Simulation summary

| crystal | symmetry | case | method | remark | result | experimental value |
|---|---|---|---|---|---|---|
| Li3Ni4NbO8 | C2/m | spins alternating (110) planes | PBE | - | maximum local spin moment 1.520 μ_B; total energy minus that of the run with ferromagnetic starting moments -134.3 meV per Ni atom | - |
| AlVAs2I2 | Amm2 | -1.5% uniaxial strain along [100] | PBE+D3(BJ) | - | lattice parameter a 12.01 Å; lattice constant b 3.840 Å; cell length c 6.441 Å; density ρ 5.386 g/cm³; average nearest-neighbor distance ⟨d_NN⟩ 2.672 Å; minimum distance from Al to its nearest neighbors 2.547 Å | - |
| Ga2Se3 | R-3c | - | r2SCAN | - | Fermi-level density of states 0.010 states/eV per atom | - |
| YPtBi | P42/mmc | - | SevenNet-0 (machine-learned potential) | - | C44 17.76 GPa; Poisson's ratio ν_H in the Hill approximation 0.393; polycrystalline longitudinal elastic wave velocity v_l 3.406 km/s; v_t (polycrystal) 1.432 km/s; θ_D^el 162.4 K | YPtBi (F-43m): Debye temperature = 222 K (single crystal, calorimetric, relaxation calorimetry) |
| rhombohedral InSc2AlO6 | R3, #146 | biaxial ε_∥ = +1.5%, (0001) plane | HSE06 | - | computed direct gap E_g,dir 5.197 eV | - |
| hexagonal ZrReS2Te2 | P-6m2, #187 | under 2 GPa | r²SCAN+rVV10 | - | density of electronic states g(E) within roughly 0.2 eV on either side of the Fermi level 0.891 states/eV per atom | - |
| rhombohedral CdSiN2 | R3m, #160 | - | PBEsol | doubtful: it includes the strain energy of another functional's geometry | ΔE_f -0.18 eV atom⁻¹ | - |
| cubic RuCoAl2 | Fm-3m, #225 | -2.4% [111] uniaxial strain | r2SCAN | - | density of electronic states g(E) within roughly 0.2 eV on either side of the Fermi level 0.367 states/eV per atom; Fermi velocity averaged over the Fermi surface 6.189 10⁵ m/s; strain energy per atom 8.055 meV atom⁻¹; σ_uniaxial (tensile > 0) -9.035 GPa | - |
| trigonal rubidium iron molybdate | P-3m1, #164 | -1.5% [1-100] uniaxial strain | LDA | - | total magnetic moment per atom 0.08 Bohr magnetons per atom | - |
| monoclinic IrPt2NiSi4 | Pm, #6 | biaxial ε_∥ = -3%, (100) plane | LDA | - | lattice parameter a 5.512 Å; lattice constant b 3.380 Å; cell length c 5.708 Å; density ρ 11.76 g/cm³; average nearest-neighbor distance ⟨d_NN⟩ 2.333 Å; minimum distance from Ni to its nearest neighbors 2.292 Å | - |
| Pb2AlNbO6 | Pmm2 | +1.5% biaxial strain in the (001) plane, other dimensions held | PET-MAD-S 1.6 (machine-learned potential) | - | strain energy per atom 6.541 meV atom⁻¹; average in-plane normal stress (+ tensile, − compressive) 5.447 GPa | - |
| monoclinic PtNiRu2 | C2/m, #12 | - | PBEsol | - | average volume per atom 13.1 Å3/atom | - |
| rhombohedral Cd3Hg2Te5 | R3m, #160 | under 1 GPa | r2SCAN | - | average volume per atom 34.6 Å3/atom | - |
| tetragonal Cd5Se4Te | I-4m2, #119 | - | PET-OMat-S+D3(BJ) (machine-learned potential) | - | ΔE_f -0.51 eV atom⁻¹ | - |
| trigonal HgZnS2 | P3m1, #156 | - | PBEsol | - | C33 124.1 GPa; C44 19.75 GPa | - |
| CaCoBO4 | Ccc2 | - | PBE+U | - | lattice parameter a 8.556 Å; lattice constant b 15.48 Å; cell length c 5.823 Å | - |
| tetragonal SnPb5Ge6 | P-4m2, #115 | - | PET-OMAD-S (machine-learned potential) | - | ΔE_f 0.23 eV atom⁻¹ | - |
| monoclinic Ag2PdSn | Pm, #6 | - | PBE | - | mean distance d_avg of the 12 nearest atoms from the Pd site 2.947 Å | - |
| orthorhombic Ag2GaAlS4 | Fmm2, #42 | - | SevenNet-l3i5+D3(BJ) (machine-learned potential) | - | average volume per atom 21.1 Å3/atom | - |
| hexagonal Zn2InAlO5 | P63/mmc, #194 | - | WC | - | ΔE_f -2.01 eV atom⁻¹ | - |
| monoclinic ZrTiWSi6 | P2, #3 | - | WC | doubtful: it includes the strain energy of another functional's geometry | ΔE_f -0.54 eV atom⁻¹ | - |
| cubic K3ScF6 | Fm-3m, #225 | at the lattice parameters of K3FeF6 | PBEsol | doubtful | harmonic average of the effective mass of holes over crystal directions 4.919 m_0 | - |
| rhombohedral Ga4InAs2Sb3 | R3m, #160 | - | PET-MAD-S 1.6 (machine-learned potential) | - | C44 26.88 GPa | - |
| orthorhombic Ba2ZrTiO6 | Pmm2, #25 | - | PBE | doubtful | harmonic average of the effective mass of holes over crystal directions 1.287 m_0 | - |
| monoclinic SiGe | Cc, #9 | biaxial ε_∥ = -2%, (010) plane | PBEsol | doubtful: the gap is so narrow that the bands may be crossed or inverted | computed direct gap E_g,dir 0.127 eV | - |
| HfN | P-6m2 | - | PBEsol | - | Fermi-level density of states 0.892 states/eV per atom; Fermi velocity averaged over the Fermi surface 3.179 10⁵ m/s | - |
| tetragonal TiWAl2 | I4/mmm, #139 | - | EAM (force field) | - | bulk modulus B_0 114 GPa | - |
| MgAg6Cl8 | Fm-3m | - | WC | - | computed band gap E_g 0.96 eV | - |
| trigonal Cu2CdSnO4 | P-3m1, #164 | biaxial ε_∥ = +1.5%, (0001) plane | LDA | doubtful: the average over energy may be far from the value at the Fermi level itself, and can even change the other way | density of electronic states g(E) within roughly 0.2 eV on either side of the Fermi level 0.486 states/eV per atom | - |
| Tl2Ga2SeTe3 | Fmm2 | -1% biaxial strain in the (100) plane | PBEsol | - | average volume per atom 28.0 Å3/atom | - |
| orthorhombic WMo | Cmmm, #65 | biaxially strained by +2.4% in the (100) plane, cell otherwise fixed | r2SCAN | - | computed band gap E_g 0.00 eV | - |
| anatase titania | - | under 6 GPa | PET-OMAD-S (machine-learned potential) | - | average volume per atom 10.9 Å3/atom | TiO2 (I41/amd) at ambient pressure: volume = 11.17 Å³/atom (diffraction) |